Sr4MoO6 (space group C2/c) was studied in HSE06, where its calculated band gap equals 1.81 eV. Within HSE06, Br2F6K3Sb (space group C2/m) is found to have a calculated band gap of 3.73 eV. S3SeSn4 (space group Pmn21) was studied in HSE06, where its calculated band gap equals 0.77 eV. As measured, SnS0.75Se0.25 (alloy, orthorhombic, Pnma) has a smallest direct gap of 1.2 eV (film, UV-Vis transmission). Within r2SCAN, ScTi3As2 (scandium titanium arsenide) (space group I4mm) is found to have a calculated band gap of 0.00 eV. Within HSE06, Ca2MgNpO6 (calcium magnesium neptunium oxide) (space group P21/c) is found to have a calculated band gap of 4.07 eV. Within HSE06, NaHoPd6O8 (sodium holmium palladium oxide) (space group Pm-3) (remark: 4f levels left out) is found to have a calculated band gap of 0.49 eV. CCrLi2O7P (space group P21) was studied in HSE06, where its calculated band gap equals 5.19 eV. Within HSE06, C13H10N2O2 (space group P-1) is found to have a calculated band gap of 3.98 eV. Within r2SCAN, ZrRuB4 (zirconium ruthenium boride) (space group Pbam) is found to have a calculated band gap of 0.00 eV. Ac2RhBr (actinium rhodium bromide) (space group R-3m) was studied in r2SCAN+rVV10, where its calculated band gap equals 0.00 eV. Within HSE06, FInNa2O2 (space group Pmmn) is found to have a calculated band gap of 3.60 eV. Within HSE06, SrAgSF (space group P4/nmm) is found to have a calculated band gap of 2.32 eV. H14O2Sr9 (space group P-3) was studied in HSE06, where its calculated band gap equals 3.79 eV. double perovskite Cl6Cs2NaYb was studied in r2SCAN+rVV10, where its calculated band gap equals 0.76 eV. In experiments on Cl6Cs2NaYb (Fm-3m), the optical gap is 4.12 eV (nanostructure, UV-vis absorption). Cs2PbTa2O7 (cesium lead tantalum oxide) (space group Imm2) was studied in HSE06, where its calculated band gap equals 4.10 eV. Within r2SCAN, Sc3Ni2Al (space group P4/mmm) is found to have a calculated band gap of 0.00 eV.